Calculated properties

Calculations on Ti4GaC3 (space group P63/mmc) (+1% biaxial strain in the (0001) plane) with r²SCAN yield a unit-cell parameter a of 3.114 Å, a lattice parameter c of 23.08 Å, a calculated density of 5.092 g/cm3, a mean distance to the closest neighbouring atom of 2.204 Å, a minimum distance from Ga to its nearest neighbors of 2.827 Å and a maximum distance from Ga to its first-shell neighbors of 3.114 Å. In experiments on unstrained Ti4GaC3 (P63/mmc), a = 3.069, c = 23.44 Å (single crystal, single-crystal X-ray diffraction). With r²SCAN, we obtain for ZrMo2SiC4 (space group P3m1) a unit-cell parameter a of 3.431 Å, a lattice parameter c of 10.14 Å, a calculated density of 5.772 g/cm3 and a mean distance to the closest neighbouring atom of 1.985 Å. Calculations on CoNi₂ (space group C2/m) with PBEsol yield a unit-cell parameter a of 7.717 Å, a lattice parameter b of 3.460 Å, a lattice parameter c of 4.896 Å, a calculated density of 9.413 g/cm3, a mean distance to the closest neighbouring atom of 2.426 Å and a conventional unit-cell parameter β of 107.9 deg. Calculations on ScAg3As2O8 (space group C2/m) (+0.8% biaxial strain in the (100) plane) with HSE06 yield a unit-cell parameter a of 9.041 Å, a lattice parameter b of 5.830 Å, a lattice parameter c of 7.311 Å, a calculated density of 5.586 g/cm3, a mean distance to the closest neighbouring atom of 1.843 Å and a minimum distance from Sc to its nearest neighbors of 2.090 Å. With PBEsol, we obtain for Fe4Pt6CoNi (space group P4/mmm) (at 2 GPa) a unit-cell parameter a of 2.671 Å, a lattice parameter c of 44.16 Å, a calculated density of 15.93 g/cm3, a mean distance to the closest neighbouring atom of 2.631 Å, a minimum distance from Ni to its nearest neighbors of 2.620 Å and a maximum distance from Ni to its first-shell neighbors of 2.671 Å. With r²SCAN, we obtain for Ti3Cu4 (space group I4/mmm) (-0.8% uniaxial strain along [001]) a unit-cell parameter a of 3.124 Å, a lattice parameter c of 19.68 Å, a calculated density of 6.881 g/cm3, a mean distance to the closest neighbouring atom of 2.576 Å, a minimum distance from Cu to its nearest neighbors of 2.540 Å and a maximum distance from Cu to its first-shell neighbors of 3.124 Å. When unstrained Ti3Cu4 (I4/mmm) is measured, a = 3.12, c = 19.94 Å (diffraction). With HSE06, we obtain for RbCdInI₄Br₂ (space group C2) a unit-cell parameter a of 7.321 Å, a lattice parameter b of 13.18 Å, a lattice parameter c of 8.097 Å, a calculated density of 4.178 g/cm3, a mean distance to the closest neighbouring atom of 2.900 Å and a conventional unit-cell parameter β of 94.27 deg. With r²SCAN, we obtain for ordered InP₀.₂Sb₀.₈ (space group I4̄) (3 GPa) a unit-cell parameter a of 9.961 Å, a lattice parameter c of 6.307 Å, a calculated density of 5.795 g/cm3, a mean distance to the closest neighbouring atom of 2.656 Å and an average nearest-neighbor distance at the 4-coordinate In site of 2.733 Å. Calculations on Pb5SnS6 (space group P2/m) (at 1.5 GPa) with r²SCAN yield a unit-cell parameter a of 7.228 Å, a lattice parameter b of 4.172 Å, a lattice parameter c of 10.22 Å, a calculated density of 7.260 g/cm3, a mean distance to the closest neighbouring atom of 2.934 Å and a minimum distance from S to its nearest neighbors of 2.907 Å. With PBEsol, we obtain for Sr3Ga (space group P4/mmm) a unit-cell parameter a of 3.954 Å, a lattice parameter c of 10.06 Å, a calculated density of 3.511 g/cm3 and a mean distance to the closest neighbouring atom of 3.478 Å. Calculations on Y₈Pd (space group P6̄2m) (under biaxial strain of -2.4% in the (0001) plane) with r²SCAN yield a unit-cell parameter a of 8.987 Å, a lattice parameter c of 3.814 Å, a calculated density of 5.090 g/cm3, a mean distance to the closest neighbouring atom of 3.158 Å, a minimum distance from Y to its nearest neighbors of 2.909 Å and a maximum distance from Y to its first-shell neighbors of 3.814 Å. With r²SCAN, we obtain for Mg₆STeSe₄ (space group C2/m) a unit-cell parameter a of 6.749 Å, a lattice parameter b of 11.69 Å, a lattice parameter c of 6.731 Å, a calculated density of 4.116 g/cm3, a mean distance to the closest neighbouring atom of 2.670 Å and a conventional unit-cell parameter β of 109.3 deg. With r²SCAN, we obtain for Ag₇Cu (space group P4/mmm) (under biaxial strain of -2% in the (110) plane) a unit-cell parameter a of 2.922 Å, a lattice parameter c of 15.31 Å, a calculated density of 10.41 g/cm3, a mean distance to the closest neighbouring atom of 2.755 Å, a minimum distance from Cu to its nearest neighbors of 2.622 Å and a maximum distance from Cu to its first-shell neighbors of 2.922 Å. Calculations on BaNbO3 (space group Pm-3m) (at 12 GPa) with r²SCAN yield a unit-cell parameter a of 4.022 Å, a calculated density of 7.101 g/cm3, a mean distance to the closest neighbouring atom of 2.178 Å and an average nearest-neighbor distance at the 6-coordinate Nb site of 2.011 Å. In experiments on BaNbO3 (perovskite, Pm-3m) at ambient pressure, a = 4.093 Å (second of two samples, powder diffraction). Calculations on Hf₂PtSe₃Te₃ (space group Cm) (+0.8% strain applied along the [100] axis) with HSE06+D3 yield a unit-cell parameter a of 14.76 Å, a lattice parameter b of 3.849 Å, a lattice parameter c of 8.898 Å, a calculated density of 8.092 g/cm3, a mean distance to the closest neighbouring atom of 2.634 Å and a minimum distance from Pt to its nearest neighbors of 2.523 Å. With HSE06, we obtain for Na₂PtC₆N₆ (space group P3̄1m) (under biaxial strain of +1.5% in the (0001) plane) a unit-cell parameter a of 6.792 Å, a lattice parameter c of 6.630 Å, a calculated density of 2.490 g/cm3, a mean distance to the closest neighbouring atom of 1.400 Å, a minimum distance from C to its nearest neighbors of 1.156 Å and a maximum distance from C to its first-shell neighbors of 1.156 Å. With r2SCAN+rVV10, we obtain for Zr₂TiPtSe₈ (space group P2/m) (2 GPa) a unit-cell parameter a of 6.231 Å, a lattice parameter b of 3.688 Å, a lattice parameter c of 11.79 Å, a calculated density of 6.480 g/cm3 and a mean distance to the closest neighbouring atom of 2.573 Å. Calculations on H₄CrO₂Cl₂ (space group C2/m) (↑↑ spin arrangement) with PBEsol yield a unit-cell parameter a of 7.601 Å, a lattice parameter b of 8.297 Å, a lattice parameter c of 3.802 Å, a calculated density of 2.301 g/cm3 and a mean distance to the closest neighbouring atom of 1.349 Å. With r²SCAN, we obtain for ScNbN2 (space group P63/mmc) a unit-cell parameter a of 3.072 Å, a lattice parameter c of 10.61 Å, a calculated density of 6.353 g/cm3 and a mean distance to the closest neighbouring atom of 2.211 Å. Measurements on it find a = 3.063, c = 10.57 Å (ScMN2-type (inverse MAX phase), powder X-ray diffraction). Calculations on m-Nb₁₂O₂₉ with r²SCAN yield a unit-cell parameter a of 20.82 Å, a lattice parameter b of 3.816 Å, a lattice parameter c of 15.76 Å, a calculated density of 4.553 g/cm3, a mean distance to the closest neighbouring atom of 1.866 Å and a conventional unit-cell parameter β of 113.1 deg. Experimentally, it has a = 20.717 Å (diffraction, on the paper's own axes). Calculations on PtI₂Br (space group C2/c) (under biaxial strain of +2% in the (001) plane) with HSE06 yield a unit-cell parameter a of 7.435 Å, a lattice parameter b of 12.39 Å, a lattice parameter c of 13.34 Å, a calculated density of 5.894 g/cm3, a mean distance to the closest neighbouring atom of 2.536 Å and a minimum distance from I to its nearest neighbors of 2.608 Å. Calculations on SO₃ (space group P2₁/c) with r2SCAN+D3(BJ) yield a unit-cell parameter a of 6.034 Å, a lattice parameter b of 4.036 Å, a calculated density of 2.631 g/cm3, a mean distance to the closest neighbouring atom of 1.458 Å, a conventional unit-cell parameter β of 109.7 deg and a minimum distance from O to its nearest neighbors of 1.401 Å. Experiment gives it a = 6.2, b = 4.06, c = 9.31 Å (X-ray diffraction, on the paper's own axes) and a density of 2.42 g/cm³ (asbestos-like form). With PBEsol, we obtain for In5GaAl2Sb8 (space group Cm) (+1% biaxial strain in the (001) plane) a unit-cell parameter a of 12.96 Å, a lattice parameter b of 10.81 Å, a lattice parameter c of 6.679 Å, a calculated density of 6.758 g/cm3, a mean distance to the closest neighbouring atom of 2.919 Å and a minimum distance from Ga to its nearest neighbors of 2.895 Å. Calculations on ordered Si₁.₅Sn₀.₅C (space group P3m1) (under biaxial strain of +1.5% in the (0001) plane) with r²SCAN yield a unit-cell parameter a of 3.526 Å, a lattice parameter c of 17.44 Å, a calculated density of 4.014 g/cm3, a mean distance to the closest neighbouring atom of 2.033 Å, a minimum distance from Sn to its nearest neighbors of 2.175 Å and a maximum distance from Sn to its first-shell neighbors of 2.212 Å.